triclinic Au2Bi2Ge (P-1, #2) by SevenNet-l3i5 (machine-learned potential) => cell volume per atom 25 A^3/atom
orthorhombic IrPb (Cmcm, #63) by BEEF-vdW => cell volume per atom 22 A^3/atom [expt.: IrPb (P63/mmc): volume 19.21 Å³/atom (diffraction)]